First-principles data

compound & space group & system & functional & remark & result & lab value \\
\hline
Ca3Al2As4 & C2/c & +2.4% biaxial strain in the (010) plane, other dimensions held & PET-MAD-S 1.6 (machine-learned potential) & - & strain energy 9.585 meV per atom; mean in-plane stress σ∥ (positive = tensile) 2.432 GPa & - \\
orthorhombic SiS2 & - & - & LDA & doubtful: it relaxed to a cell whose proportions differ from the given one's by over 8% & V/N 22.7 A^3/atom & volume = 24.96 Å³/atom (diffraction) \\
TaIr2In & #139 & - & r2SCAN+SOC & - & V/N 16.2 A^3/atom & - \\
HfAu4Al & Cmmm & - & PBEsol & - & ΔHf -0.52 eV/atom & - \\
NaSc2NbO6 & #146 & - & MACE-MPA-0 (machine-learned potential) & - & elastic stiffness constant C44 50.65 GPa; maximum phonon frequency at Γ (simulation cell) 679.0 cm^-1; Poisson's ratio (Voigt–Reuss–Hill average) 0.287; longitudinal acoustic velocity (polycrystalline average) 6.914 km/s; vt (polycrystal) 3.779 km/s; Debye temperature from elastic constants 540.5 K & - \\
In6WO12 & #148 & under biaxial strain of +3% in the (0001) plane & r2SCAN & - & strain energy 17.17 meV per atom; mean in-plane stress σ∥ (positive = tensile) 7.039 GPa & - \\
Sr2BiI & R-3m & - & PBEsol & doubtful & electron effective mass m* 0.35 m_0 & - \\
Mg3Y3ZnSi2 & #189 & - & PET-OMat-S (machine-learned potential) & without LO-TO splitting & highest Γ-point phonon frequency 295 cm^-1 & - \\
MgCdZnS3 & P3m1 & - & HSE06 & - & calculated Eg (direct) 2.701 eV & - \\
Ru2W3CN4 & #156 & - & WC & doubtful: it includes the strain energy of another functional's geometry & ΔHf 0.01 eV/atom & - \\
KAlSbH & #160 & under biaxial strain of -1% in the (0001) plane & r2SCAN & - & out-of-plane strain normal to (0001) 0.423 % & - \\
ZrGeO4 & Cmmm & - & r2SCAN & - & lowest zone-center optical phonon frequency (negative if imaginary) 131.9 cm^-1; average electronic part of the relative permittivity 4.490; n∞ (orientational average) 2.119 & - \\
PrRuSi & P4/nmm & - & PBEsol & doubtful: a missing or small moment may come from starting with too little spin, or none & ΔHf -0.61 eV/atom & - \\
Cs4OI2 & #139 & - & PET-OMAD-S (machine-learned potential) & - & V/N 44.8 A^3/atom & - \\
Sr2HfS4 & I4/mmm & - & GLLB-SC & - & reciprocal of the direction-averaged inverse hole effective mass 0.926 m_0 & - \\
Ti5C2N3 & #187 & - & PBEsol & without LO-TO splitting & highest Γ-point phonon frequency 670 cm^-1 & - \\
Sn5GeSi4C2 & #8 & under biaxial strain of +2% in the (001) plane & HSEsol & - & strain energy 10.48 meV per atom; mean in-plane stress σ∥ (positive = tensile) 3.814 GPa & - \\
TaSb4 & #15 & at the lattice parameters of VSb4 & r2SCAN & doubtful: it relaxed to a cell whose proportions differ from the given one's by over 8% & lowest zone-center optical phonon frequency (negative if imaginary) 38.68 cm^-1 & - \\
HfNb2 & Cmcm & on the lattice of TiNb2 & HISS & - & DOS near EF (about ±0.2 eV) 0.798 states/eV per atom & - \\
BaWS4 & #88 & - & r2SCAN & - & V/N 28.9 A^3/atom & - \\
CsLuScF7 & #38 & - & SevenNet-0 (machine-learned potential) & - & bulk modulus B 71 GPa & - \\
ZrCu2Ga & #225 & under uniaxial strain of -2.25% in the [111] direction, other dimensions fixed & PBEsol & - & lowest zone-center optical phonon frequency (negative if imaginary) 143.8 cm^-1 & - \\
Ba3Ti2S7 & #139 & P = 1 GPa & HSE06 & - & V/N 23.6 A^3/atom & - \\
BaGaSi & P-6m2 & - & HSE12 & - & V/N 26.7 A^3/atom & - \\
Cs3KMoWO8 & P3m1 & - & r2SCAN & doubtful & electron effective mass m* 4.25 m_0 & - \\
TiSi2Se6 & #162 & - & MS1 & - & ΔHf -0.36 eV/atom & - \\
Hg4CdTe5 & #119 & - & PBEsol & - & V/N 34.6 A^3/atom & - \\
SnMoSe4 & #8 & - & HISS+SOC & - & calculated electronic band gap 0.00 eV & - \\
Mg3HgZn2Te6 & #156 & - & r2SCAN & - & lowest zone-center optical phonon frequency (negative if imaginary) 18.39 cm^-1; isotropic average of the lattice thermal conductivity tensor at room temperature 2.993 W/mK; κL perpendicular to c at room temperature 3.734 W/mK; average κL at room temperature (isotopically pure) 3.076 W/mK & - \\
HfPtNiGa & #187 & - & LDA & - & ΔHf -0.84 eV/atom & - \\
Mo3CuAl4 & #123 & - & LDA (VWN) & - & DOS near EF (about ±0.2 eV) 0.640 states/eV per atom & - \\
HfZrGe2O8 & #8 & - & SevenNet-0+D3(BJ) (machine-learned potential) & - & bulk modulus B 175 GPa & - \\